DFT results

| formula | symmetry | system | method | result | expt. |
|---|---|---|---|---|---|
| trigonal Cr6C2N | P-31m | - | r2SCAN with spin–orbit coupling | m_orb(Cr) for M ∥ [−0.15 0 1] -0.006 Bohr magnetons | - |
| GdPt2 | Fd-3m | - | PBE0 | enthalpy of formation -1.2 eV/atom | formation enthalpy = -299.9 kJ/mol (powder, direct synthesis calorimetry) |
| rhombohedral Cr2RhC | R3m | - | r2SCAN with spin–orbit coupling | magnetocrystalline anisotropy constant 0.28 MJ/m³; MAE 0.038 meV per magnetic atom | - |
| trigonal PdS2O6F2 | P-3 | at T = 300 K | r2SCAN+rVV10 | lattice contribution to the thermal conductivity 1.9 W m⁻¹ K⁻¹; isotopically pure κph 1.9 W m⁻¹ K⁻¹; polycrystalline lattice thermal conductivity (100 nm grain size) 1.5 W m⁻¹ K⁻¹; phononic thermal diffusivity 0.93 mm²/s; Cv-weighted anharmonic phonon linewidth as % of frequency 3.0 | - |
| hexagonal K3Si(NO3)F6 | P63/mmc | - | r2SCAN meta-GGA | electron polaron coupling constant α 14.8 | - |
| orthorhombic V2IrB2 | Pnnm | - | r2SCAN meta-GGA | Vzz(Ir) 19.4 ×10²¹ V/m²; EFG asymmetry parameter η at the Ir site 0.09; size of the Ir NMR quadrupolar coupling CQ 382 MHz; highest nuclear quadrupole resonance frequency of iridium 191 MHz | - |
| rhombohedral Zr3Fe8Ir | R3m | 193Ir Mössbauer effect | r2SCAN meta-GGA | iridium quadrupole splitting Δ -0.12 mm/s; Vzz(Ir) -0.77 ×10²¹ V/m²; EFG asymmetry parameter η at the Ir site 0.00 | - |
| tetragonal Ba3SiO5 | I4/mcm | interstitial hydrogen, growth conditions giving the lowest defect formation energy | r2SCAN with HSE06 band edges | defect formation energy at mid-gap 0.98 eV | - |